We ran DFT (LDA) on the aluminum niobate (010) surface in No. 65 (6.5 Å thick layer) and found that its calculated bandgap energy is 2.92 eV.
When the Cs3BrI2 (100) surface in No. 65 (6.3 Å thick layer) is calculated with PW91, the calculated bandgap energy is 3.27 eV.
We ran DFT-r2SCAN on the (10-10) surface of Mg2Cu3Si in P63/mmc (12.9 Å film) and found that its calculated bandgap energy is 0.00 eV.
When an atomically thin sheet of BiSbTe3 in No. 160 (2 ML) is calculated with PBE0@PBE, the calculated bandgap energy is 1.14 eV.
When the WCrGe2Si2 (010) surface in No. 38 (9.1 Å thick layer) is calculated with DFT-r2SCAN (remark: doubtful), the calculated bandgap energy is 0.00 eV.
We ran revPBE on the Pb4Se3Te (100) surface in No. 12 (7.1 Å thick layer) and found that its calculated bandgap energy is 0.33 eV.
In the lab, Mg0.25Zn0.75O (alloy, wurtzite, P63mc) shows a band gap of 3.8 eV (film, 300 K, optical absorption). When MgZn3O4 in Pm-3m is calculated with DFT-HSE06, the calculated bandgap energy is 2.97 eV.
Experiment gives bulk Lu (P63/mmc) a band gap of 0 eV (a metal, no gap). When the hcp lutetium (10-10) surface (9.1 Å thick layer) is calculated with DFT-PBE, the calculated bandgap energy is 0.00 eV.
When bulk HfGeTe4 (Cmc21) is measured, the optical gap is 0.6 eV (assuming an indirect gap, at room temperature, from a Tauc plot of absorption). When the HfGeTe4 (110) surface in No. 36 (3.8 Å thick layer) is calculated with PBE0@PBE, the calculated bandgap energy is 2.72 eV.
Experiment gives bulk SnO2 (tetragonal, P42/mnm) a band gap of 3.6 eV. When the (001) face of cassiterite (tin dioxide) (6.4 Å thick layer) is calculated with HSE06@PBE, the calculated bandgap energy is 2.49 eV.
Experiment gives bulk MgSe (zincblende, F-43m) a band gap of 4.0 eV. We ran HSE06@PBE on the rock-salt magnesium selenide (110) surface in No. 225 (7.8 Å thick layer) and found that its calculated bandgap energy is 2.18 eV.
In experiments on SnSSe (alloy, P-3m1), the band gap is 1.59 eV (nanostructure, diffuse reflectance). We ran LDA (VWN) on a sheet of SnSSe in P-3m1 (3 layers) and found that its calculated bandgap energy is 0.74 eV.
When MgCd2HgSe4 in Pmm2 is calculated with DFT-PBE, the calculated bandgap energy is 0.46 eV.
When the (100) surface of RuPdGe2 in P21 (4.8 Å film) is calculated with DFT-PBEsol (remark: doubtful: the gap is so narrow that the bands may be crossed or inverted), the calculated bandgap energy is 0.12 eV.
As measured, bulk ZrSSe (alloy, P-3m1) has a band gap of 1.32 eV (optical absorption). When an atomically thin sheet of ZrSSe in No. 156 (3 ML) is calculated with HSE06@PBE, the calculated bandgap energy is 1.34 eV.
As measured, V3Sb2 (R-3m) has a band gap of 0 eV (a metal, no gap). When V3Sb2 in No. 166 is calculated with WC, the calculated bandgap energy is 0.00 eV.
Experiment gives Cs2O (R-3m) an optical gap of 1.65 eV (an indirect edge, at 4.2 K, by optical absorption). When anti-CdCl2-type cesium oxide is calculated with DFT-PBEsol, the calculated bandgap energy is 0.93 eV.
As measured, bulk SrSiN2 (P21/c) has an optical gap of 4.2 eV (roughly, at an unstated temperature). When the SrSiN2 (010) surface in No. 14 (7.3 Å thick layer) is calculated with HSE06@PBE, the calculated bandgap energy is 2.97 eV.
Measurements on bulk LuNi2B2C (I4/mmm) find a band gap of 0 eV (a metal, no gap). We ran DFT-PBEsol on the lutetium nickel borocarbide (100) surface in No. 139 (3.5 Å thick layer) and found that its calculated bandgap energy is 0.00 eV.
We ran HSEsol on Al2PAs in P-4m2 and found that its calculated bandgap energy is 1.87 eV.
We ran PBE+D3(BJ) on an atomically thin sheet of VSn2S3Se3 in No. 8 (2 ML) and found that its calculated bandgap energy is 0.00 eV.
When MnSSe in No. 10 is calculated with rev-vdW-DF2, the calculated bandgap energy is 0.00 eV.
Experimentally, bulk TiO2 (rutile, P42/mnm) has a band gap of 3.0 eV. When the rutile titanium dioxide (001) surface in No. 136 (8.8 Å thick layer) is calculated with DFT-PBE, the calculated bandgap energy is 2.45 eV.
We ran revPBE on the (110) surface of ScVSi4 in F222 (8.4 Å film) and found that its calculated bandgap energy is 0.00 eV.